Calculated properties

According to PET-MAD-S 1.6 (machine-learned potential), tetragonal Li2ZnGeTe4 [I-42m] has a bulk modulus B of 30 GPa.

Experiment gives Au5Sn (R32) a band gap of 0 eV (a metal, no gap). At the hybrid DFT (HSE06) level, monoclinic Au5Sn [C2/m] shows a computed bandgap of 0.00 eV.

At the DFT (r2SCAN) level, GeSi8C [R3m] shows a density ρ of 2.787 g cm⁻³, a mean nearest-neighbour distance of 2.225 angstrom, an a-axis lattice constant of 3.728 angstrom, a c of 45.93 angstrom and an average distance from the Ge site to its 4 nearest neighbors of 2.343 angstrom.

According to hybrid DFT (HSE06), rhombohedral Si3Ge7 [R3m] has an average volume per atom of 22.0 Å3/atom.

According to HSE06+D3(BJ), GaSnSe [C2/m] has a computed bandgap of 0.00 eV.

At the DFT (PBEsol) level, tetragonal VSiSb [P4/nmm] shows a C33 of 262.1 GPa, a C44 of 124.6 GPa, an isotropically averaged Drude plasma energy of 1.970 eV, a basal-plane Drude plasma energy ħω_p of 1.980 eV, an intraband plasma energy for polarisation parallel to the c axis of 1.949 eV and a (ρλ)_avg over directions of 44.21 10⁻¹⁶ Ω m².

At the hybrid DFT (HSE06) level, Nb3VFe4Sb4 [P-43m] (remark: doubtful: it includes the strain energy of another functional's geometry) shows an excess enthalpy over a mechanical mixture of F-43m NbFeSb and F-43m VFeSb of 10.16 meV/atom.

According to DFT (r2SCAN), Hf2Ge [I4/mcm] (+1.5% shear strain between [001] and [110]) (remark: without LO-TO splitting) has an ω_max(Γ) of 251 1/cm.

According to PET-OMAD-S+D3(BJ) (machine-learned potential), orthorhombic SnGe3O8 [Immm] has an average volume per atom of 10.0 Å3/atom.

According to hybrid DFT (HSE06), trigonal Li2SrO2 [P-3m1] has a computed bandgap of 5.83 eV.

In experiments on CuBS2 (I-42d), the band gap is 3.61 eV (powder, UV-Vis diffuse reflectance). At the vdW-DF2 level, tetragonal CuBS2 [I-42d] shows a computed direct band gap of 2.053 eV.

At the rVV10 level, Mg2AsPSe6 [R3] shows a shear modulus (VRH average) of 16.64 GPa, a Hill-averaged Young's modulus of 41.87 GPa, a maximum phonon frequency at Γ (simulation cell) of 404.2 1/cm, an excess enthalpy over a mechanical mixture of R-3 MgPSe3 and R-3 MgAsSe3 of 3.661 meV/atom and a ν_VRH of 0.258.

According to r2SCAN0, tetragonal Si4C3Ge [I-42m] (external pressure of 5 GPa) has a computed bandgap of 1.56 eV.

At the DFT (r2SCAN) level, cubic KLiO [F-43m] shows a density ρ of 2.113 g cm⁻³, a mean nearest-neighbour distance of 2.511 angstrom, an a-axis lattice constant of 5.799 angstrom and an average distance from the K site to its 4 nearest neighbors of 2.511 angstrom.

According to DFT (r2SCAN), orthorhombic La2AsSe [Pmmn] has a ΔHf of -2.12 eV/atom.

When NiTe2 (P-3m1) is measured, the volume is 22.94 Å³/atom (diffraction). According to rVV10, melonite (NiTe2) has an average volume per atom of 24.0 Å3/atom.

At the BEEF-vdW level, monoclinic Pb4At5I3 [Cm] shows a ΔHf of -0.85 eV/atom.

At the DFT (PBEsol) level, trigonal HfVInC [P-3m1] shows a DOS within ~0.2 eV of EF of 0.569 states/eV per atom, a shear modulus (VRH average) of 97.63 GPa, a Hill-averaged Young's modulus of 239.0 GPa, a C11 of 278.9 GPa, a C12 of 64.79 GPa and a C13 of 89.65 GPa.

According to DFT (r2SCAN), rhombohedral Si3C [R3m] (external pressure of 5 GPa) (remark: doubtful: the k-mesh, or the interpolation on it, may be too coarse) has a DOS within ~0.2 eV of EF of 0.174 states/eV per atom, a mean Fermi velocity ⟨vF⟩ of 7.406 10⁵ m/s, an isotropically averaged Drude plasma energy of 4.344 eV, a basal-plane Drude plasma energy ħω_p of 4.602 eV, an intraband plasma energy for polarisation parallel to the c axis of 3.775 eV and a (ρλ)_avg over directions of 20.71 10⁻¹⁶ Ω m².

According to DFT (r2SCAN), trigonal KRb3Tl4S4 [P3m1] has a conduction-band effective mass of 0.32 m_0.

According to r2SCAN+rVV10, tetragonal MgRh2Al [P4/mmm] has an ab-plane ρ × λ of 11.19 10⁻¹⁶ Ω m² and a c-axis resistivity–mean free path product of 12.34 10⁻¹⁶ Ω m².

Experimentally, LaCuS2 (P21/c) has a volume of 20.70 Å³/atom (diffraction). At the DFT (r2SCAN) level, LaCuS2 [P3m1] shows an average volume per atom of 22.8 Å3/atom.

According to SevenNet-l3i5 (machine-learned potential), tetragonal BaLiN [I4mm] (remark: without LO-TO splitting) has an ω_max(Γ) of 546 1/cm.

According to r2SCAN+rVV10, Ca2CuNi2 [Immm] has a DOS within ~0.2 eV of EF of 0.472 states/eV per atom.